We ran r2SCAN on GaAl6Sb3As4 [C2/m] and found that its lowest optical phonon frequency at Γ (imaginary shown as negative) is 38.74 cm-1.
When tetragonal platinum(II) sulfide (external pressure of 9 GPa) is calculated with PBEsol, the lowest optical phonon frequency at Γ (imaginary shown as negative) is 108.2 cm-1.
When TaNi$_{2}$Si$_{2}$ [I4/mmm] is calculated with PBEsol, the lowest optical phonon frequency at Γ (imaginary shown as negative) is 136.3 cm-1.
We ran PBEsol on Cd$_{5}$HgTe$_{6}$ [P3m1] and found that its lowest optical phonon frequency at Γ (imaginary shown as negative) is 16.64 cm-1, its isotropic average of the lattice thermal conductivity tensor at 300 K is 2.422 W m-1 K-1, its κ$_{L}$ perpendicular to c at 300 K is 2.553 W m-1 K-1 and its Tr(κ$_{L}$)/3 at 300 K with zero isotopic mass variance is 2.450 W m-1 K-1.
When Au$_{3}$Ag$_{2}$ [C2/m] is calculated with EAM (force field), the lowest optical phonon frequency at Γ (imaginary shown as negative) is 63.29 cm-1.
When Cd$_{3}$ZnS$_{2}$Te$_{2}$ [P3m1] (external pressure of 4.5 GPa) is calculated with PET-MAD-S 1.6 (machine-learned potential), the lowest optical phonon frequency at Γ (imaginary shown as negative) is 22.53 cm-1.
We ran r2SCAN on CdCN2 [R-3m] (+1.2% shear strain between [11-20] and [1-100]) and found that its lowest optical phonon frequency at Γ (imaginary shown as negative) is 191.7 cm-1, its average ε$_{∞}$ is 4.143 and its polarization-averaged long-wavelength refractive index is 2.035.
When CaSnZnSb$_{2}$ [Cmc2$_{1}$] is calculated with PBEsol, the lowest optical phonon frequency at Γ (imaginary shown as negative) is 40.67 cm-1.
We ran PBEsol on Ge$_{5}$C [P$\bar{3}$m1] and found that its lowest optical phonon frequency at Γ (imaginary shown as negative) is 40.92 cm-1.
We ran PBEsol on HgMg$_{5}$S$_{3}$Se$_{3}$ [P3m1] and found that its lowest optical phonon frequency at Γ (imaginary shown as negative) is 22.42 cm-1.
We ran HSE06 on AgScMnCl$_{6}$ [P312] (at the lattice parameters of KScMnCl$_{6}$) and found that its lowest optical phonon frequency at Γ (imaginary shown as negative) is -56.22 cm-1.
When sulphur dioxide (SO$_{2}$) [P1] is calculated with r²SCAN+D3(BJ), the lowest optical phonon frequency at Γ (imaginary shown as negative) is 55.95 cm-1.
We ran PET-OMat-S (machine-learned potential) on VRu2Si [Fm-3m] (at 7.5 GPa) (remark: not the ground state) and found that its lowest optical phonon frequency at Γ (imaginary shown as negative) is 231.8 cm-1.
When SrYB2O6 [R-3, rhombohedral] is calculated with PBEsol, the lowest optical phonon frequency at Γ (imaginary shown as negative) is 103.3 cm-1.
When w-boron nitride [P6$_{3}$mc] (biaxially strained by -1% in the (11$\bar{2}$0) plane) is calculated with r2SCAN, the lowest optical phonon frequency at Γ (imaginary shown as negative) is 487.1 cm-1, the isotropic average of the lattice thermal conductivity tensor at 300 K is 724.4 W m-1 K-1, the κ$_{L}$ perpendicular to c at 300 K is 739.0 W m-1 K-1, the phonon thermal conductivity along the c-axis at 300 K is 695.0 W m-1 K-1 and the Tr(κ$_{L}$)/3 at 300 K with zero isotopic mass variance is 1414 W m-1 K-1. As measured, unstrained BN (P63/mmc) has a thermal conductivity of 4.8 W/(m K) (along c, 295 K, time-domain thermoreflectance). As measured, unstrained BN (cubic, F-43m) has a thermal conductivity of 6 W/(cm K) (300 K). As measured, unstrained BN (phase not stated) has a thermal conductivity of 390 W/(m K) (in the basal plane, 300 K, pyrolytic, parallel to layers, 95.6% dense).
When Sc$_{2}$Cd [P6$_{3}$/mmc] is calculated with r2SCAN, the lowest optical phonon frequency at Γ (imaginary shown as negative) is 80.97 cm-1.
When TaNbWRu [P4mm] is calculated with PBEsol, the lowest optical phonon frequency at Γ (imaginary shown as negative) is 112.8 cm-1, the phonon-limited in-plane resistivity ρ$_{ab}$ at 300 K is 14.16 μΩ-cm, the phonon-induced electrical resistivity in the c direction at 300 K is 17.48 μΩ-cm, the electron-phonon mass enhancement parameter λ is 0.248 and the mean free path l$_{e}$ of conduction electrons at 300 K is 14.15 nm.
We ran PBEsol on TiNb2RuN2 [Imm2] and found that its lowest optical phonon frequency at Γ (imaginary shown as negative) is 131.6 cm-1, its electron-phonon mass enhancement parameter λ is 0.333 and its mean free path l$_{e}$ of conduction electrons at 300 K is 4.008 nm.
When V4Co4SiGe3 [P-43m] (at 8 GPa) is calculated with r2SCAN, the lowest optical phonon frequency at Γ (imaginary shown as negative) is 161.3 cm-1.
When Fr$_{2}$MoAgCl$_{6}$ [Fm$\bar{3}$m] (at the lattice parameters of Fr$_{2}$MoAgBr$_{6}$) is calculated with HSE06, the lowest optical phonon frequency at Γ (imaginary shown as negative) is -42.11 cm-1.
When LuRuSn [P4/nmm] is calculated with HSE06, the lowest optical phonon frequency at Γ (imaginary shown as negative) is 79.67 cm-1.
When Y$_{3}$PtNi$_{2}$ [P4/mmm] is calculated with HSE03, the lowest optical phonon frequency at Γ (imaginary shown as negative) is 52.43 cm-1.
When Sn$_{2}$Si$_{3}$C$_{3}$ [Pm] (biaxially strained by -0.5% in the (100) plane) is calculated with PET-MAD-S 1.6 (machine-learned potential), the lowest optical phonon frequency at Γ (imaginary shown as negative) is 57.40 cm-1.
When lead aluminate (PbAl$_{2}$O$_{4}$) [P6$_{3}$22] is calculated with LDA, the lowest optical phonon frequency at Γ (imaginary shown as negative) is -144.0 cm-1.
When TiSnTaSe$_{6}$ [P3m1] (under biaxial strain of +2% in the (10$\bar{1}$0) plane, other dimensions fixed) is calculated with rVV10, the lowest optical phonon frequency at Γ (imaginary shown as negative) is 15.46 cm-1.
We ran rVV10 on Zr4Ta4Se3S [I4mm] (on the lattice of Ti4Ta4Se3S) and found that its lowest optical phonon frequency at Γ (imaginary shown as negative) is 75.70 cm-1.
We ran PBEsol on Au$_{3}$Ag$_{2}$In [P$\bar{6}$m2] and found that its lowest optical phonon frequency at Γ (imaginary shown as negative) is 32.11 cm-1, its phonon-limited in-plane resistivity ρ$_{ab}$ at 300 K is 5.913 μΩ-cm, its phonon-induced electrical resistivity in the c direction at 300 K is 6.990 μΩ-cm, its electron-phonon mass enhancement parameter λ is 0.286 and its mean free path l$_{e}$ of conduction electrons at 300 K is 17.60 nm.
When Ca2MgNSb [P4/mmm] is calculated with LDA, the lowest optical phonon frequency at Γ (imaginary shown as negative) is 90.81 cm-1.
We ran PET-OMAD-S (machine-learned potential) on chalcopyrite AuInS$_{2}$ (at the lattice parameters of AgInS$_{2}$) and found that its lowest optical phonon frequency at Γ (imaginary shown as negative) is -40.06 cm-1.
We ran PBEsol on GaAl$_{3}$As$_{3}$P [R3m] and found that its lowest optical phonon frequency at Γ (imaginary shown as negative) is 84.52 cm-1, its isotropic average of the lattice thermal conductivity tensor at 300 K is 33.40 W m-1 K-1, its κ$_{L}$ perpendicular to c at 300 K is 31.96 W m-1 K-1, its phonon thermal conductivity along the c-axis at 300 K is 36.29 W m-1 K-1 and its Tr(κ$_{L}$)/3 at 300 K with zero isotopic mass variance is 33.92 W m-1 K-1.
When NbCo$_{2}$Ti [Fm$\bar{3}$m] is calculated with HSE06, the lowest optical phonon frequency at Γ (imaginary shown as negative) is 209.7 cm-1.
When LaLu$_{5}$WO$_{12}$ [P1] is calculated with r2SCAN, the lowest optical phonon frequency at Γ (imaginary shown as negative) is 73.46 cm-1, the average ε$_{∞}$ is 4.381 and the polarization-averaged long-wavelength refractive index is 2.093.